DFT results

Within DFT-HSE06, BiInO₃ in Pnma is found to have a calculated minimum vertical gap between the valence and conduction bands of 3.82 eV and a calculated energy gap including spin-orbit interaction of 3.38 eV.
Ti₃Al₇ in C2/m was studied in DFT-r2SCAN, where its mass density equals 3.52 g cm⁻³, its decomposition energy (negative if stable) equals 13 meV/atom, its atomisation energy per atom equals 4.37 eV/atom and its density of states at the Fermi level equals 0.47 per eV per atom.
Within DFT-r2SCAN, Hf₂TlB₃ in P6̄m2 is found to have a mass density of 12.35 g cm⁻³, an atomisation energy per atom of 6.33 eV/atom and a density of states at the Fermi level of 0.316 per eV per atom.
the (112̄0) CoOs₃Si₄ surface in R3 was studied in DFT-r2SCAN, where its surface energy σ equals 2.05 J/m^2.
Within HSE06+D3, CuSnI₃ in R3̄ is found to have a magnetic moment of 0.00 μB/atom.
PtSnGe in P2₁ was studied in DFT-r2SCAN, where its heat of formation equals -0.35 eV/atom.
GeMoO4 in P2/c was studied in r2SCAN+U, where its cell volume per atom equals 10.3 Å^3/atom.
Bi₃RhNb₁₁WO₃₆ in P1 was studied in DFT-r2SCAN, where its rigidity modulus equals 60 GPa and its tensile modulus equals 143 GPa.
Within DFT-r2SCAN, W2Re5Fe6 in R-3m is found to have a B0 of 238 GPa.
Experiment gives LaPtGe (tetragonal, non-centrosymmetric ordered alpha-ThSi2 type, I41md) a bulk modulus of 144 GPa (300 K, high-pressure synchrotron powder XRD). LaPtGe in P6₃/mmc was studied in DFT-r2SCAN, where its B0 equals 103 GPa.
Within DFT-r2SCAN, TaV₁₃S₂₆ in P3̄ (remark: the magnetic order is undecided) is found to have a magnetic moment of 0.43 μB/atom.
Within DFT-r2SCAN, ScZrN₂ in R3̄m is found to have a calculated energy gap of 0.00 eV.